Longitudinal speed of sound, by material and method

rock-salt MnO (Fm-3m): calculated: r2SCAN+U 6.85 km/s | expt.: 6.739 km/s (rock salt, single crystal, 280 K, Hill average from single-crystal constants, ultrasonic pulse)
α-TeO2 (P41212): calculated: DFT-r2SCAN 3.38 km/s | expt.: 3.512 km/s (tetragonal, 298 K, Hill average from single-crystal constants, ultrasonic pulse); 3.472 km/s (tetragonal, 293 K, Hill average from single-crystal constants, ultrasonic pulse)
rhombohedral CdTiO3: calculated: DFT-r2SCAN 6.49 km/s; DFT-PBEsol 6.36 km/s; PET-OMAD-S (machine-learned potential) 6.223 km/s | expt.: 6.49 km/s (ilmenite structure, polycrystal)
face-centered cubic Pb: calculated: RPBE 2.17 km/s; OFR2 2.39 km/s; DFT-PBEsol 2.359 km/s; DFT-r2SCAN 2.31 km/s; DFT-PBE 2.25 km/s | expt.: 2.16 km/s (polycrystal, 295 K)